WNbZrN$_5$ [P4/mmm, #123]; DFT (r2SCAN); calculated density 6.61 g/cm^3; cohesive energy of the solid 6.46 eV per atom; density of states at the Fermi level 0.06 per eV per atom
WOI$_2$ [Pm, #6]; r2SCAN+rVV10; calculated density 6.65 g/cm^3; decomposition energy ΔE$_d$ (compound minus competing phases) 245 meV per atom; cohesive energy of the solid 4.22 eV per atom
AuCaSb [F$\bar{4}$3m, #216]; r2SCAN+rVV10; calculated density 7.81 g/cm^3; decomposition energy ΔE$_d$ (compound minus competing phases) 13 meV per atom; cohesive energy of the solid 3.84 eV per atom; density of states at the Fermi level 0.01 per eV per atom
Al$_2$Ni$_2$O$_5$ [Pmma, #51]; r2SCAN+U+rVV10; volume per atom 9 A^3/atom
W$_4$Ta$_2$Hf [P6$_3$/mmc, #194]; DFT (r2SCAN); E$_f$ 0.2 eV per atom
V2O5 [Cc]; hybrid DFT (HSE06); calculated band-gap energy 3.0 eV; vs lab value: V2O5 (Pmmn): band gap 2.06 eV (powder, diffuse reflectance)
RuY$_3$Sb$_6$ [R$\bar{3}$m, #166]; r2SCAN+rVV10; calculated density 6.64 g/cm^3; decomposition energy ΔE$_d$ (compound minus competing phases) 263 meV per atom; cohesive energy of the solid 4.32 eV per atom; density of states at the Fermi level 0.55 per eV per atom
NiLa$_2$O$_4$ [P4$_2$/ncm, #138], (111) face; r2SCAN+U; surface energy 1.1 J/m2
PtHg [P4/mmm]; DFT (r2SCAN); K$_0$ 164 GPa
Li6Ni2CuN3 [P-31m], (21-30) surface; DFT (r2SCAN); vacuum work function 2.5 eV
Cr3Si-type triniobium aluminide, (321) face; DFT (r2SCAN); vacuum work function 3.8 eV
BaLa3Y2ScHfO12 [P21]; DFT (r2SCAN); E$_f$ -3.7 eV per atom
LiBeSc5V2N8 [P3m1], (0001) surface; DFT (r2SCAN); surface energy 0.8 J/m2
ZrFe4Si2 [Pnnm], double counting: fixed, bands: r2scan, kelvin: 600; r2SCAN+DMFT at 600 K with a fixed double counting; share of the density of states projected onto magnetic ions at the poorer gap edge in dynamical mean-field theory (0 if there is no gap or a wide band sets it) 0.00 %
HfBa$_3$O$_5$ [P4/mmm, #123]; PET-MAD, harmonic, on a structure that the potential relaxed and DFT didn't; wavenumber of the lowest-lying q = 0 optical phonon computed with an ML potential (negative for an unstable mode) -40 cm^-1; highest Γ-point phonon frequency without LO-TO splitting (machine-learning potential) 582 cm^-1; phonon ω$_{min}$ over cell-doubling q (ML potential, < 0 if imaginary) -41 cm^-1; wavenumber of the largest imaginary mode from a machine-learned force field (written as negative, 0 if absent) -41 cm^-1; MLIP maximum phonon frequency 818 cm^-1
Mn2HfV2O6 [Pnma]; r2SCAN+U; E$_f$ -2.5 eV per atom